Simulation summary

Calculations on HfPdCuGa2 (I-4m2) with BEEF-vdW yield a formation energy of -0.30 eV/atom.

As measured, RbCN (Fm-3m) has a formation enthalpy of -117 kJ/mol (298.15 K). With TM, we obtain for RbCN (Pmmn) a formation energy of -0.32 eV/atom.

Calculations on ZnSiBi2 (I-42d) with PET-OMAD-S (machine-learned potential) yield a formation energy of 0.24 eV/atom.

Calculations on Hf2TaSn (Cmcm) with rev-vdW-DF2 yield a formation energy of -0.18 eV/atom.

In the lab, VSi2 (P6422) shows a formation enthalpy of -112 kJ/mol, or -0.388 eV per atom (give or take 0.021, by high-temperature calorimetry). With PBEsol, we obtain for VSi2 (Fm-3m) a formation energy of 0.19 eV/atom.

With AM05, we obtain for BaYIn2 (P4/mmm) (remark: doubtful: it includes the strain energy of another functional's geometry) a formation energy of -0.47 eV/atom.

Calculations on Ti5Ir4Al (P4/mmm) with SCAN+rVV10 (remark: doubtful: it includes the strain energy of another functional's geometry) yield a formation energy of -0.88 eV/atom.

Calculations on K2CdThTeS3 (Pm) with HSE06 (remark: doubtful: it includes the strain energy of another functional's geometry) yield a formation energy of -1.44 eV/atom.